First-principles data

crystal  symmetry  case  experiment  method  remark  result
Rh5Pt  P4/mmm  -  -  GGA-PBEsol  -  lowest ω_opt(Γ) (< 0 if imaginary) 88.21 cm⁻¹
zirconium orthogermanate  Cmmm, #65  -  -  r²SCAN  -  mass density 5.657 g/cc; average nearest-neighbor distance ⟨dNN⟩ 1.938 Å; a 6.529 Å; lattice constant b 6.682 Å; lattice constant c 3.066 Å; mean distance d_avg of the 6 nearest atoms from the Ge site 1.934 Å
Hf2NbSb  P4/mmm, #123  -  -  r²SCAN  -  formation energy from the elements -0.38 eV/atom
Ru2Al3  I4/mmm, #139  -  -  HSEsol  -  computed band-gap energy 0.00 eV
AgCu5  Cmmm  -  -  WC  -  computed band-gap energy 0.00 eV
InGa6As7  I-4m2  -  -  r²SCAN  -  formation energy from the elements -0.44 eV/atom
La2MnCoSi6  Amm2, #38  under biaxial strain of -0.75% in the (001) plane  -  r²SCAN+SOC  -  near-Fermi-level density of states (DOS, window half-width ≈ 0.2 eV) 0.406 states/eV per atom; elastic strain energy 1.315 meV atom⁻¹; mean in-plane stress (negative in compression) -1.630 GPa
Nb2MoCu  P4/mmm  -  -  AM05  -  mean atomic volume 15.6 A^3/atom
MoMnFeAl  P4mm  +1.2% biaxial strain in the (100) plane  -  GGA-PBEsol  without LO-TO splitting  top zone-centre optical mode 368 cm⁻¹
Ir3Zn  I4/mmm  -  -  PET-OMat-S (machine-learned potential)  -  formation energy from the elements -0.05 eV/atom
chalcopyrite CuAlS2  I-42d  -  band gap 3.55 eV (as the free exciton's energy, at 10 or 77 K, by photoluminescence, on a single crystal)  TPSSh  -  computed minimum direct band gap 2.741 eV
CGeSi3  R3m  -  -  HSE  -  near-Fermi-level density of states (DOS, window half-width ≈ 0.2 eV) 0.056 states/eV per atom
BaCa2Sb2  P-3m1, #164  -  -  PBEsol on HSE06 bands+SOC  -  electron mobility (directional average, 300 K) 46.75 cm²/(V s); μe,ab (300 K) 53.85 cm²/(V s); c-axis electron mobility at 300 K 32.54 cm²/(V s); direction-averaged hole drift mobility at 300 K 24.27 cm²/(V s); basal-plane hole mobility at 300 K 15.16 cm²/(V s); μh along c at 300 K 42.48 cm²/(V s)
InAl3AsSb3  R3m, #160  -  -  r²SCAN  without LO-TO splitting  top zone-centre optical mode 358 cm⁻¹
A15 Mo3Ir  -  uniaxially strained by +2% along [111]  -  r²SCAN  -  mean atomic volume 15.4 A^3/atom
Li2SnSSe2  Imm2, #44  -  -  rev-vdW-DF2  -  reciprocal of the direction-averaged inverse hole effective mass 0.927 m0
InAlO3  R3m, #160  -  -  PET-OMAD-S (machine-learned potential)  -  lowest ω_opt(Γ) (< 0 if imaginary) 180.9 cm⁻¹; lattice thermal conductivity (κxx + κyy + κzz)/3 at 300 K 26.80 W/(m·K); lattice thermal conductivity perpendicular to the c axis at 300 K 28.94 W/(m·K); lattice thermal conductivity in the c direction at 300 K 22.54 W/(m·K); Tr(κL)/3 at 300 K with zero isotopic mass variance 26.85 W/(m·K)
niobium(II) sulfide  P-6m2, #187  -  -  DFT-LDA  without LO-TO splitting  top zone-centre optical mode 382 cm⁻¹
LiAgHgSiSe3Te  P1  -  -  HSE  -  formation energy from the elements -0.54 eV/atom
Nb3Cu  Cmmm  -  -  r²SCAN  -  mean atomic volume 16.5 A^3/atom
CdHgZn2Te4  P3m1, #156  -  -  GGA-PBEsol  without LO-TO splitting  top zone-centre optical mode 183 cm⁻¹
Na3BiS4  I-43m, #217  -  -  MACE-MPA-0 (machine-learned potential)  without LO-TO splitting  top zone-centre optical mode 318 cm⁻¹
HgBe4S2Te3  R3m, #160  -  -  HSE  -  computed band-gap energy 0.54 eV
Hg3CdSSe3  R3m, #160  -  -  GGA-PBEsol  -  computed band-gap energy 0.00 eV